| compound | symmetry | case | experimental value | functional | remark | result |
|---|---|---|---|---|---|---|
| PbMgSe2 | P3m1 | - | - | LDA | - | formation energy per atom -0.71 eV per atom |
| Hf3Zr3Ti2O16 | C2 | - | - | PBE0 | - | calculated direct band gap 5.869 eV |
| MoWO4 | Cmmm | - | - | PBE | - | formation energy per atom -1.87 eV per atom |
| GaNiV2N | P4/mmm | at the lattice parameters of Mn2NiGaN | - | PBEsol | - | density of states within about 0.2 eV of the Fermi energy 0.492 states/eV per atom; maximum local spin moment 0.000 Bohr magnetons |
| PtPd | Imma | - | - | r²SCAN | - | cell volume per atom 15.1 Å3/atom |
| AlSiGeNbO8 | I-4m2 | - | - | r²SCAN | - | formation energy per atom -2.57 eV per atom |
| AlGa2InO6 | Cm | uniaxial [010] strain of +3% | - | HSE06@PBE | - | calculated VBM–CBM gap 3.92 eV |
| Zr2Te3 | R-3 | +1.5% uniaxial strain along [0001] | - | PBEsol | - | unit-cell parameter a 6.791 Å; lattice parameter c 20.43 Å; density 6.902 g/cm^3; ⟨dNN⟩ 2.871 Å; distance from tellurium to the closest atom in its first coordination shell 2.857 Å; maximum distance from Te to its first-shell neighbors 2.922 Å |
| Ti4TaNb2Al9 | Pmmm | +2% biaxial strain in the (010) plane | - | LDA | - | density of states within about 0.4 eV of the Fermi energy 0.639 states/eV per atom; E(ε) − E(0) 10.44 meV atom⁻¹; avg. in-plane stress (+ = tension) 5.402 GPa |
| Ga2PbH2 | P-3m1 | - | - | r²SCAN | - | cell volume per atom 15.7 Å3/atom |
| Y4As3F3 | P2/m | - | - | SevenNet-0 (machine-learned potential) | - | formation energy per atom -2.36 eV per atom |
| Sn3GeSi2 | P3m1 | +1% biaxial strain in the (10-10) plane | - | GFN1-xTB (tight binding) | - | cell volume per atom 28.0 Å3/atom |
| AlGaTi2 | P4/mmm | biaxial ε∥ = +0.75%, (001) plane | - | LDA | - | lowest zone-centre optic mode frequency (negative when imaginary) 158.7 cm⁻¹ |
| ScInN2 | R-3m | - | - | PBEsol | - | average electron effective mass 0.69 m_0 |
| AlB2-type YB2 | - | biaxial ε∥ = +0.8%, (0001) plane | - | PBE | - | lowest zone-centre optic mode frequency (negative when imaginary) 346.8 cm⁻¹ |
| GaNaS2 | I4/mcm | - | - | PBEsol | without LO-TO splitting | highest-frequency Γ mode without LO–TO splitting 398 cm⁻¹ |
| TiTa3Mo4 | Cmm2 | -0.5% biaxial strain in the (010) plane | - | PET-OMat-S (machine-learned potential) | - | cell volume per atom 16.7 Å3/atom |
| Mg3AsBi | Cmme | under an applied pressure of 4 GPa | - | PBE | - | cell volume per atom 24.5 Å3/atom |
| ZnMn4O8 | C2/m | biaxial ε∥ = +0.8%, (001) plane | - | PBE | - | unit-cell parameter a 10.08 Å; lattice parameter b 5.902 Å; lattice parameter c 6.033 Å; density 4.602 g/cm^3; ⟨dNN⟩ 1.949 Å; distance from oxygen to the closest atom in its first coordination shell 1.915 Å |
| Zn2CaPAs | P2/m | - | - | PBE | - | formation energy per atom -0.41 eV per atom |
| AlGaInP3 | Imm2 | biaxial ε∥ = -1%, (001) plane | - | PBE+D3(BJ) | - | E(ε) − E(0) 1.619 meV atom⁻¹; avg. in-plane stress (+ = tension) -1.195 GPa |
| RbLiTa2O6 | R3m | - | - | PBEsol | - | average electron effective mass 0.58 m_0 |
| Nb2O5 | Pmm2 | - | Nb2O5 (phase not stated): formation enthalpy = -454 kcal/mol (298 K) | revTPSS | doubtful: it includes the strain energy of another functional's geometry | formation energy per atom -2.56 eV per atom |
| B1 MgO | - | - | a = 4.2 Å (fcc), density = 3.6 g/cm³ (periclase, cubic) | PBE | - | unit-cell parameter a 4.247 Å; density 3.495 g/cm^3; ⟨dNN⟩ 2.123 Å; shortest interatomic distance involving Mg 2.123 Å |
| rutile SnO2 | P42/mnm | - | C44 = 103.1 GPa (cassiterite (rutile structure), 298 K), Poisson's ratio = 0.294 (rutile, 298 K, Hill average from single-crystal constants, ultrasonic pulse) | PBEsol | - | C44 89.09 GPa; Poisson's ratio (Voigt–Reuss–Hill average) 0.300 |
| Al4P2AsSb | Cm | - | - | MACE-MPA-0 (machine-learned potential) | without LO-TO splitting | highest-frequency Γ mode without LO–TO splitting 402 cm⁻¹ |
| Zn5Ga3 | R-3m | - | - | PBEsol | doubtful | total density of states (TDOS) at EF 0.224 states/eV per atom |
| ilmenite-type SnMnO3 | - | - | volume = 12.02 Å³/atom (diffraction) | PBEsol | - | cell volume per atom 12.0 Å3/atom |
| TiCaO3 | P4mm | - | TiCaO3 (Pnma): volume = 11.17 Å³/atom (298 K, diffraction) | PBEsol | doubtful | cell volume per atom 11.6 Å3/atom |
| Hg2SSe | P3m1 | - | - | r²SCAN | - | compression modulus 53 GPa |
| rock-salt PbSe | Fm-3m | -3% uniaxial strain along [111] | unstrained PbSe (Fm-3m): band gap = 0.27 eV (powder, diffuse reflectance) | HSE06@PBE | - | calculated VBM–CBM gap 0.47 eV |
| Ga3InP3Sb | Pmm2 | - | - | GFN1-xTB (tight binding) | without LO-TO splitting | highest-frequency Γ mode without LO–TO splitting 349 cm⁻¹ |